DFT results

monoclinic ordered Ta$_{0.5}$Nb$_{0.5}$As$_{2}$ (space group Cm, monoclinic), uniaxial [001] strain of +1.5%
functional: WC
average volume per atom: 18.0 Å³/atom

HfTiZn2 (space group P4mm)
functional: OFR2
average volume per atom: 16.4 Å³/atom

ScNbO4 (space group Pnc2)
functional: PBEsol
average volume per atom: 11.5 Å³/atom

monoclinic Y$_{3}$ZnCd$_{2}$In$_{6}$ (space group C2/m, monoclinic)
functional: HSEsol+SOC
average volume per atom: 22.7 Å³/atom

rhombohedral CsIO$_{3}$ (space group R3m, rhombohedral)
functional: HSE06
average volume per atom: 21.3 Å³/atom
observed: volume = 20.37 Å³/atom (296 K, diffraction)

orthorhombic InScCu$_{2}$ (space group Immm, orthorhombic)
functional: HSE06
average volume per atom: 16.4 Å³/atom
observed: InScCu2 (Fm-3m): volume = 16.09 Å³/atom (diffraction)

cubic NiAlGe (space group F-43m, cubic), uniaxial [110] strain of +1.6%
functional: r²SCAN+SOC
average volume per atom: 14.7 Å³/atom

trigonal MgY$_{2}$S$_{3}$ (space group P-3m1, trigonal)
functional: LDA
average volume per atom: 19.0 Å³/atom

BaNiO3 (space group P63mc), +2% biaxial strain in the (0001) plane
functional: PBEsol
average volume per atom: 13.4 Å³/atom
observed: unstrained BaNiO3 (P63mc): volume = 13.20 Å³/atom (diffraction)

monoclinic AuPS$_{2}$ (space group Pm, monoclinic), ε$_{biax}$ = +1% in the (100) plane
functional: vdW-DF2
average volume per atom: 25.5 Å³/atom

tetragonal Ag$_{4}$Pd$_{4}$Ge (space group I4/mmm, tetragonal)
functional: HSE12s
average volume per atom: 16.2 Å³/atom

AgK₂OBr (space group P4/mmm, No. 123)
functional: LDA
average volume per atom: 22.6 Å³/atom

monoclinic KZnSO$_{4}$F (space group C2/c, monoclinic)
functional: r²SCAN+D3(BJ)-ATM
average volume per atom: 12.9 Å³/atom

tetragonal Ga$_{2}$AlP$_{2}$As (space group I-4m2, tetragonal), ε$_{biax}$ = -0.75% in the (001) plane
functional: LDA
average volume per atom: 20.6 Å³/atom

tetragonal Ni$_{4}$Zn$_{3}$Al (space group I4/mmm, tetragonal), under an applied pressure of 7.5 GPa
functional: PBEsol
average volume per atom: 11.1 Å³/atom

monoclinic CsH$_{2}$N (space group P2$_{1}$/m, monoclinic)
functional: PBEsol
average volume per atom: 17.1 Å³/atom

monoclinic Cs$_{2}$ScAlTe$_{4}$ (space group C2, monoclinic)
functional: SOGGA11
remark: doubtful: it relaxed to a cell whose proportions differ from the given one's by over 8%
average volume per atom: 57.6 Å³/atom

cubic CdRhNiTl (space group F-43m, cubic)
functional: rMS-RPBEl
average volume per atom: 16.3 Å³/atom

Al2Ga2P3As (space group Fmm2)
functional: HISS
average volume per atom: 20.7 Å³/atom

cubic HfPd$_{4}$Au (space group F-43m, cubic)
functional: OFR2
average volume per atom: 16.1 Å³/atom

orthorhombic NbPt$_{2}$ (space group Immm, orthorhombic), ε$_{biax}$ = +0.8% in the (001) plane
functional: HSE06
average volume per atom: 15.8 Å³/atom
observed: unstrained NbPt2 (Immm): volume = 15.60 Å³/atom (diffraction)

tetragonal CaScGa (space group P4/nmm, tetragonal)
functional: HSE06
average volume per atom: 26.7 Å³/atom

NbO2 (space group Pa-3)
functional: r²SCAN
average volume per atom: 10.8 Å³/atom
observed: NbO2 (I41/a): volume = 11.71 Å³/atom (diffraction)

tetragonal Ba$_{2}$Y$_{2}$LiAg$_{3}$ (space group I4mm, tetragonal)
functional: MACE-MPA-0 (machine-learned potential)
average volume per atom: 29.6 Å³/atom

trigonal InGaAlP$_{3}$ (space group P3m1, trigonal), ε$_{biax}$ = +1.5% in the (0001) plane
functional: PET-OMAD-S (machine-learned potential)
average volume per atom: 22.4 Å³/atom

cubic ordered Ge$_{2.5}$Si$_{0.5}$N$_{4}$ (space group F-43m, cubic), ε$_{biax}$ = +0.75% in the (111) plane
functional: PET-OMat-S (machine-learned potential)
average volume per atom: 10.0 Å³/atom

tetragonal MgIn$_{2}$GeN$_{4}$ (space group I-42m, tetragonal)
functional: PET-OMat-S (machine-learned potential)
average volume per atom: 14.0 Å³/atom

orthorhombic In$_{5}$GaP$_{5}$Sb (space group Pmm2, orthorhombic)
functional: r²SCAN
average volume per atom: 26.2 Å³/atom

tetragonal Ti$_{2}$Mo$_{2}$Ru (space group I4/mmm, tetragonal)
functional: PET-OMat-S (machine-learned potential)
average volume per atom: 15.3 Å³/atom

rhombohedral RaAlInBr$_{6}$ (space group R3, rhombohedral)
functional: rVV10
average volume per atom: 37.4 Å³/atom

monoclinic ordered Ga$_{0.25}$Al$_{0.75}$P$_{0.75}$As$_{0.25}$ (space group Pm, monoclinic)
functional: optB88-vdW
average volume per atom: 21.4 Å³/atom

Ga2TeS (space group R3m)
functional: r²SCAN+D3(BJ)-ATM
average volume per atom: 21.6 Å³/atom